GGA-PBEsol predicts that wurtzite AlSb (No. 186) (+1% equibiaxial strain in (11-20)) (remark: without LO-TO splitting) has a highest optical phonon frequency at Γ of 314 cm-1. Experiment gives unstrained AlSb (F-43m) a highest zone-centre phonon of 319 cm⁻¹ (infrared reststrahlen reflectivity).
LCBOP (force field) predicts that cubic diamond (C) (remark: without LO-TO splitting) has a highest optical phonon frequency at Γ of 1080 cm-1. Experimentally, it has a highest zone-centre phonon of 1331 cm⁻¹ (diamond, Raman).
PET-OMAD-S (machine-learned potential) gives beta-Sn (No. 141) (-2.4% strain along the [110] axis, no transverse cell relaxation) (remark: without LO-TO splitting) a highest optical phonon frequency at Γ of 141 cm-1. In experiments on Sn (β-Sn, I41/amd), the highest zone-centre phonon is 126.6 cm⁻¹ (Γ5 mode, zero-pressure value of fit to pressure data, Raman spectroscopy).
PET-OMat-S+D3(BJ) (machine-learned potential) gives indium vanadium carbide (InVC₂) (No. 186) (remark: without LO-TO splitting) a highest optical phonon frequency at Γ of 899 cm-1.
GGA-PBEsol predicts that TiGeO4 (Cmmm) (on the lattice of SnGeO4) (remark: without LO-TO splitting) has a highest optical phonon frequency at Γ of 679 cm-1.
MACE-MPA-0 (machine-learned potential) gives the Pd-Ni compound PdNi₆ (No. 148) (remark: without LO-TO splitting) a highest optical phonon frequency at Γ of 243 cm-1.
r²SCAN gives antiperovskite MgCNi₃ (remark: without LO-TO splitting) a highest optical phonon frequency at Γ of 592 cm-1.
GGA-PBE gives rock-salt LaAs (-3.6% biaxial strain in (001), no Poisson relaxation) (remark: without LO-TO splitting) a highest optical phonon frequency at Γ of 159 cm-1.
PET-OMat-S (machine-learned potential) gives ordered Ta₀.₅Nb₀.₅P (No. 44) (+1% equibiaxial strain in (010)) (remark: without LO-TO splitting) a highest optical phonon frequency at Γ of 378 cm-1.
GGA-PBE gives AlNbO4 (P-4m2) (at 10 GPa) (remark: without LO-TO splitting) a highest optical phonon frequency at Γ of 754 cm-1.
r²SCAN predicts that B1 TaC (remark: without LO-TO splitting) has a highest optical phonon frequency at Γ of 541 cm-1.
r²SCAN predicts that an ultrathin sheet of hafnium selenide (HfSe₂) (remark: without LO-TO splitting) has a highest optical phonon frequency at Γ of 231 cm-1.